revPBE+D3(BJ) run on AgCuS in Cmcm finished: computed energy band gap = 0.2 eV; vs observed: AgCuS (room-temperature orthorhombic (beta), Cmc21): band gap 0.9 eV (optical diffuse reflectance)
SCAN run on Cu2AlGaS4 in I-4 (remark: doubtful: it includes the strain energy of another functional's geometry) finished: mixing energy relative to CuAlS2 and CuGaS2 in the I-42d structure = 1.253 meV atom⁻¹
rSCAN run on trigonal Mg4S3Te in P3m1, (11-20)-oriented surface, t_film = 6.2 Å finished: electron affinity (EA) = 2.9 eV
rev-vdW-DF2 run on monoclinic SnPtSe4 in P21/m finished: lattice constant a = 8.390 Å, lattice constant b = 3.833 Å, length of lattice vector c = 8.957 Å, theoretical density = 7.337 g/cc, avg. NN distance r_NN = 2.594 Å, β angle of the conventional unit cell = 98.26 deg
r2SCAN meta-GGA run on cubic Ge3C5 in P-43m, B_Ge, substituted fraction x = 1/24 finished: substitution energy E_sub = 0.0 eV
r2SCAN meta-GGA run on rhombohedral Hf2CoCuGe2 in R3m, (11-20)-oriented surface, t_film = 8.2 Å finished: electron affinity (EA) = 4.1 eV
DFT (PBE) run on orthorhombic Ru2PSb in Pmn21 finished: density of states within about 0.2 eV of the Fermi energy = 0.547 states/eV per atom
DFT (PBEsol) run on diamond cubic silicon in Fd-3m, (001)-oriented surface, slab thickness 4.1 Å, H-passivated finished: IP = 5.6 eV
HSE06@PBE run on monoclinic Mo4Se5S3 in Cm, two-dimensional (2D) nanosheet, 1L nanosheet (remark: doubtful) finished: electron affinity (EA) = 3.5 eV
DFT-LDA run on Ta3B2, (100) film, about 9 Å thick, with Mo for the outermost Ta finished: density of states within about 0.2 eV of the Fermi energy = 0.586 states/eV per atom
vdW-DF-cx run on orthorhombic lead chromate (PbCrO4) in Cmmm, (010)-oriented surface, t_film = 13.4 Å finished: workfunction = 6.0 eV
PET-OMat-S (machine-learned potential) run on orthorhombic CoAuSi2 in Pmn21, (100)-oriented surface, t_film = 3.5 Å finished: surface energy per unit area = 1.0 J/m²
DFT-LDA run on GaS in P63mc, sheet, 1 layer finished: IP = 6.3 eV; vs observed: GaS (P63/mmc): ionisation energy 6.5 eV
DFT (PBEsol) run on Hf2ZrS6, P_S (next to 3 Hf) in a sheet, substituted fraction x = 1/18 finished: workfunction = 6.2 eV
DFT (PBE) run on sodium sulphate (V) finished: formation energy = -1.8 eV atom⁻¹; vs observed: formation enthalpy -2.06 eV/atom (298 K)
DFT (PBE) run on orthorhombic platinum silicide in Pnma, (100)-oriented surface, t_film = 5.6 Å finished: workfunction = 5.0 eV; vs observed: PtSi (Pnma): work function 5.4 eV (300 K)
MACE-MPA-0 (machine-learned potential) run on orthorhombic Zn3CdSSeTe2 in Pmm2 finished: formation energy = -0.6 eV atom⁻¹
r2SCAN meta-GGA run on MnP-type palladium monogermanide in Pnma finished: density of states within about 0.4 eV of the Fermi energy = 0.260 states/eV per atom
PBEsol+D3 run on alpha-quartz germania in P3221 (remark: doubtful: it includes the strain energy of another functional's geometry) finished: formation energy = -1.7 eV atom⁻¹; vs observed: formation enthalpy -550 kJ/mol, or -1.9 eV/atom (298 K, thermochemical tables)
DFT (PBEsol) run on HfMoN2 in P-6m2, B substituting for N, 1 in 18 finished: density of states within about 0.4 eV of the Fermi energy = 0.254 states/eV per atom
BLYP run on face-centered cubic rhodium metal, (311)-oriented surface, t_film = 4.6 Å finished: surface energy per unit area = 1.9 J/m²
PBE+D3(BJ) run on β-silicon nitride, C_N (site 1 of 2), substituted fraction x = 1/16 (remark: doubtful) finished: net spin magnetisation per cell = 1 μ_B
DFT (PBEsol) run on tetragonal Al4PSb3 in I-42m finished: formation energy = -0.2 eV atom⁻¹
DFT (PBEsol) run on monoclinic TiPdSi2 in P21/m finished: lattice constant a = 4.873 Å, lattice constant b = 3.514 Å, length of lattice vector c = 6.900 Å, theoretical density = 5.927 g/cc, avg. NN distance r_NN = 2.422 Å, β angle of the conventional unit cell = 93.47 deg
r²SCAN+rVV10 run on cubic BST50 (BaSrTi2O6) in Fm-3m (remark: doubtful: it includes the strain energy of another functional's geometry) finished: formation energy = -3.5 eV atom⁻¹
MACE-MPA-0 (machine-learned potential) run on rhombohedral CaInAlO4 in R3m, (11-20)-oriented surface, t_film = 5.1 Å finished: surface energy per unit area = 0.7 J/m²
DFT (PBE) run on calcium monosilicide (CaSi), (001) surface slab, about 8 Å thick, with yttrium in place of the outermost calcium finished: workfunction = 3.3 eV
r2SCAN meta-GGA run on vacancy-ordered double perovskite Cs2SnBr6 in Fm-3m, (111) surface, 12.5 Å film finished: avg. NN distance r_NN = 2.893 Å, vertical distance between the film's topmost and bottommost nuclei = 9.385 Å, minimum nearest-neighbour distance = 2.621 Å
r2SCAN meta-GGA run on hexagonal TaNbN2 in P-6m2, (11-20)-oriented surface, t_film = 7.4 Å finished: computed energy band gap = 0.0 eV
SevenNet-0 (machine-learned potential) run on osbornite (titanium mononitride), (110)-oriented surface, t_film = 9.0 Å finished: surface energy per unit area = 2.5 J/m²
PBE+D3(BJ) run on monoclinic In2AlGaSe2Te2 in Pm, two-dimensional (2D) nanosheet, 1L nanosheet (remark: doubtful) finished: IP = 5.7 eV
revPBE+D3(BJ) run on AlAsO4 in P3121 finished: effective mass of electrons = 0.58 m0